DFT results

Task: estimate the r²SCAN+rVV10 result for orthorhombic C5H4N2O2 (Pnma).
Answer: calculated least direct gap 2.79 eV

Q: What does r2SCAN give for rock-salt hafnium nitride (Fm-3m)?
A: The electrons per atom (filled shells, Hf 5d) is 2.4, the band centre from the Fermi level (filled shells, Hf 5d) is -4.78 eV, the electrons per atom (filled shells, N 2p) is 4.1 and the band centre from the Fermi level (filled shells, N 2p) is -5.98 eV.

Task: estimate the HSE06 result for schafarzikite-type MnSb2O4.
Answer: calculated least direct gap 2.75 eV and calculated band gap with spin-orbit coupling 2.71 eV
As measured, it has a band gap of 2.65 eV (optical band gap).

Q: What does r2SCAN give for ScWIr6 (P4/mmm)?
A: The mean Bader charge (Sc) is 1.64 e, the mean Bader charge (W) is 1.39 e and the mean Bader charge (Ir) is -0.51 e.